First-principles data

r2SCAN+rVV10 predicts that CaCu<sub>3</sub>SiGe<sub>3</sub>O<sub>12</sub> [R-3, No. 148] (remark: doubtful) has a harmonic average of the effective mass of holes over crystal directions of 4.726 m_0.
DFT (LDA) gives H<sub>O</sub> (2-fold site) in MgV<sub>2</sub>O<sub>6</sub> [C2/m, No. 12] (1/36 substitution) a net μ<sub>spin</sub> per cell of 1 Bohr magnetons and a maximum local spin moment of 0.887 Bohr magnetons.
r2SCAN+D3(BJ)-ATM gives the (010) face of ZnInGeAs<sub>3</sub> [Cm, No. 8] (film 8.2 angstroms in thickness) an electron affinity (EA) of 4.42 eV.
TM gives Pt<sub>Cu</sub> (next to 10 Cu and 2 Rh) in RhCu<sub>8</sub> [I4/mmm, No. 139] (1/24 substitution) an electronic DOS in a window of about ±0.4 eV centered on the Fermi energy of 0.520 states/eV per atom.
HSE12s+SOC gives the (100) face of BaRh<sub>2</sub>GeP [I4mm, No. 107] (film 8.0 angstroms in thickness) a calculated E<sub>g</sub> of 0.00 eV.
DFT-r2SCAN gives Nb<sub>Ta</sub> in Ta<sub>2</sub>W<sub>3</sub>C<sub>5</sub> [P-6m2, No. 187] (with 25% niobium) an electronic DOS in a window of about ±0.4 eV centered on the Fermi energy of 0.403 states/eV per atom.
DFT-PBEsol predicts that MgZnCdHgTe<sub>4</sub> [I-4, No. 82] has a formation energy per atom of -0.43 eV/atom.
DFT (LDA) gives Ba<sub>K</sub> in KGeTe<sub>3</sub> [P-1, No. 2] (1/6 substitution) a calculated max. energy gap near E<sub>F</sub> of 0.573 eV and a calculated energy gap between occupied and unoccupied states of 0.000 eV.
MACE-MPA-0 (machine-learned potential) gives the (110) surface of Li2O [Fm-3m] (11.3 Å film) a surface energy of 0.87 J/m^2.
DFT-HSE06 predicts that the (10-10) face of Mg<sub>2</sub>LaAu<sub>4</sub>Zn [R-3m, No. 166] (film 6.5 angstroms in thickness) has a WF of 3.47 eV.
WC gives Ag6BiAsO8 [R3] (remark: doubtful: it includes the strain energy of another functional's geometry) a formation energy per atom of -0.42 eV/atom.
In the lab, La3In4Ge (I4/mcm) shows a = 8.517, c = 11.902 Å (single crystal, single-crystal X-ray diffraction). DFT-r2SCAN predicts that La3In4Ge [I4/mcm] has a lattice constant a of 8.676 Å and a unit-cell edge length c of 12.19 Å.
AM05 gives Te substituting for P (next to 4 Al) in In2Al5P3As4 [R3m] (1 in 9) (remark: doubtful: it includes the strain energy of another functional's geometry) a ΔE<sub>sub</sub> of 1.24 eV.
DFT-HSE06 predicts that the (10-11) surface of MgCu2Se2 [R-3m] (10.0 Å film) has an avg. NN distance r<sub>NN</sub> of 2.464 Å, a slab thickness d between the centres of the outermost atoms of 8.548 Å and a shortest interatomic distance of 2.404 Å.
DFT-PBEsol gives Br<sub>Se</sub> in Hf<sub>5</sub>Se<sub>4</sub> [I4/m, No. 87] (1/12 substitution) an electronic DOS in a window of about ±0.4 eV centered on the Fermi energy of 0.459 states/eV per atom.
MGGAC gives Al<sub>Ni</sub><sup>0</sup> in Pt<sub>3</sub>NiAl<sub>5</sub> [P3m1, No. 156] (36-atom simulation cell) an electronic DOS in a window of about ±0.4 eV centered on the Fermi energy of 0.442 states/eV per atom.
PBEsol+DMFT predicts that CrIr<sub>2</sub> [Cmcm, No. 63] has a largest paramagnetic-state d-shell local moment at long times of 0.226 Bohr magnetons, a largest instantaneous d-shell magnetic moment of 2.049 Bohr magnetons and a QP mass enhancement of 1.154.
DFT-r2SCAN gives LaYSi<sub>2</sub>O<sub>7</sub> [C2, No. 5] a V/N of 13.7 A^3/atom.
DFT-r2SCAN gives v<sub>H</sub><sup>0</sup> (site 1 of 2) in RbH<sub>4</sub>VO<sub>2</sub>F<sub>4</sub> [C2/c, No. 15] (24-atom simulation cell, with respect to the elemental phases) a formation energy E<sub>f</sub> of 1.08 eV.
rVV10 gives V<sub>Se</sub><sup>0</sup> (site 1 of 3) in HfTaSe<sub>3</sub>Te [P3m1, No. 156] (24-atom simulation cell, with respect to the elemental phases) a formation energy E<sub>f</sub> of 3.66 eV.
PET-OMat-S (machine-learned potential) gives Ga<sub>2</sub>AlNP<sub>2</sub> [I-4m2, No. 119] a Hill shear modulus of 57.36 GPa, a Young's modulus E in the Hill approximation of 143.3 GPa, an elastic stiffness coefficient c<sub>11</sub> of 186.1 GPa, an elastic stiffness coefficient c<sub>12</sub> of 35.30 GPa, an elastic stiffness coefficient c<sub>13</sub> of 67.61 GPa and an elastic stiffness coefficient c<sub>33</sub> of 144.3 GPa.
DFT (LDA) gives Sc2S2Te [Immm] a harmonic average of the effective mass of holes over crystal directions of 0.251 m_0.
SG4 predicts that Hg substituting for Zn (site 1 of 2) in Sr2Zn2As3 [C2/m] (1 in 12) (remark: doubtful: it includes the strain energy of another functional's geometry) has a ΔE<sub>sub</sub> of 0.52 eV.
DFT-PBEsol gives Nb<sub>4</sub>VRu [Cmmm, No. 65] a V/N of 16.0 A^3/atom.
DFT (LDA) gives P<sub>Zn</sub> in ZnGeO<sub>3</sub> [Pnma, No. 62] (with 12.5% phosphorus) (remark: doubtful) a calculated max. energy gap near E<sub>F</sub> of 0.726 eV.
DFT-PBEsol gives Mg<sub>2</sub>HgS<sub>3</sub> [Fdd2, No. 43] a Hill shear modulus of 17.19 GPa, a Young's modulus E in the Hill approximation of 46.94 GPa and a ν<sub>H</sub> of 0.365.
DFT (LDA) gives Sn<sub>i</sub><sup>0</sup> in ScCuSnS<sub>3</sub> [P2<sub>1</sub>/m, No. 11] (36-atom simulation cell) (remark: doubtful: the cell, or its vacuum, may be too small for this result) a calculated max. energy gap near E<sub>F</sub> of 0.327 eV and a calculated energy gap between occupied and unoccupied states of 0.327 eV.
DFT-r2SCAN predicts that the (001) face of NiAu<sub>2</sub>Zn<sub>2</sub> [C2/m, No. 12] (film 15.9 angstroms in thickness) has a calculated E<sub>g</sub> of 0.00 eV.
DFT-PBEsol gives Cu<sub>3</sub>TaSSe<sub>3</sub> [R3m, No. 160] a calculated E<sub>g</sub> of 1.57 eV.
HISS predicts that the (100) surface of Rb2NiBr5 [I4mm] (11.1 Å film) has a calculated E<sub>g</sub> of 1.12 eV.
As measured, NiAl (Pm-3m) has a work function of 4.8 eV (single crystal, (110) face). DFT (LDA) predicts that the (11-20) surface of NiAl [P3m1] (6.8 Å film) has a WF of 4.42 eV.
DFT-PBEsol predicts that K<sub>3</sub>Cd<sub>3</sub>OCl<sub>8</sub> [P1, No. 1] (middle dopant pair) has a net μ<sub>spin</sub> per cell of 2 Bohr magnetons and a maximum local spin moment of 0.780 Bohr magnetons.